compound; symmetry; system; functional; remark; V/N [Å^3/atom]; measured
L10 FeNi; #123; -; DFT (r2SCAN); -; 11.1; volume = 11.49 Å³/atom (diffraction)
CoTaGe2Si2; #160; -; DFT (r2SCAN); -; 15.5; -
ordered Nb0.5Ta0.5Si0.5Ge0.5; #25; at 10 GPa; CHGNet 0.3.0 (machine-learned potential); doubtful: it relaxed to a cell whose proportions differ from the given one's by over 8%; 15.9; -
SiO2; #198; -2.4% [110] uniaxial strain; BKS (force field); -; 13.7; unstrained SiO2 (P213): volume = 15.29 Å³/atom (diffraction)
HfTi2CN2; #156; (11-20)-plane biaxial strain: -3%; PET-OMAD-S (machine-learned potential); -; 9.8; -
CdZn4Se5; I-4m2; +1.2% biaxial strain in the (001) plane; PET-MAD-S 1.6 (machine-learned potential); -; 24.1; -
PbZrSr2O6; #123; -; SevenNet-l3i5 (machine-learned potential); -; 15.2; -
HfTi5N6; P-1; +2.4% biaxial strain in the (100) plane; DFT (PBE); doubtful: it relaxed to a cell whose proportions differ from the given one's by over 8%; 10.4; -
ZnReS4; P2/m; -; PET-OMat-S (machine-learned potential); -; 17.4; -
NbV2TiO8; #65; -; DFT (PBEsol); -; 10.4; -
WMoS4; P-6m2; -; PBE+D3(BJ); -; 17.3; -
Sn2FeNaO6; #15; treated as non-magnetic; DFT (r2SCAN); -; 12.1; -